DFT results

C₂₀Br₁₄N₄ (space group P1̄, #2), under an applied pressure of 3 GPa | HSE06+D3 | V/N: 16.9 Å³ per atom
ZrHfN2 (space group P3m1) | LAK | N(E) within ~0.4 eV of E_F: 0.289 states/eV per atom
CaFe₇O₁₂ (space group Im3̄, #204) | WC (remark: not the ground state) | ΔE_f: -1.46 eV/atom
SnZnGe₂O₆ (space group R3, #146), R3 chemical order, 29% hetero-pairs | DFT (r2SCAN) | density ρ: 6.401 g cm⁻³ | mean nearest-neighbor separation: 1.936 Å | lattice constant a: 5.279 Å | lattice constant c: 27.43 Å
YSc4Ni5 (space group P4/mmm) | DFT (LDA) (remark: doubtful) | N(E) within ~0.2 eV of E_F: 0.630 states/eV per atom
CsCr₅S₈ (space group C2/m, #12), under an applied pressure of 0.5 GPa | DFT (r2SCAN) | lattice constant a: 18.04 Å | b-axis lattice constant: 3.509 Å | lattice constant c: 8.816 Å | density ρ: 4.000 g cm⁻³ | mean nearest-neighbor separation: 2.450 Å | mean distance between the S site and its first-shell neighbors: 2.426 Å; vs measured: CsCr5S8 (C2/m): a = 17.915, b = 3.464, c = 8.732 Å (diffraction, on the paper's own axes)
TaNbFe (space group Fmmm, #69) | rev-vdW-DF2 | N(E) within ~0.2 eV of E_F: 1.068 states/eV per atom
21H-SiC | hybrid DFT (HSE06) | computed minimum direct band gap: 3.705 eV; vs measured: SiC (cubic, F-43m): smallest direct gap = 6.0 eV (300 K)
C24H56BiI9N4 (space group P-1) | hybrid DFT (HSE06) (remark: doubtful: the cell may not be fully relaxed) | CBM effective mass: 5.64 m0
PdPt₃Si₈ (space group Pm3̄m, #221) | SevenNet-l3i5 (machine-learned potential) | V/N: 16.1 Å³ per atom
GeAs₄STe₆ (space group P3̄m1, #164) | hybrid DFT (HSE06) | computed minimum direct band gap: 0.595 eV
ScGa₂AlN₄ (space group Pm, #6) | DFT (r2SCAN) | shortest Ga–neighbor distance in the first coordination shell: 1.919 Å | distance from Ga to its farthest first-shell neighbor: 2.008 Å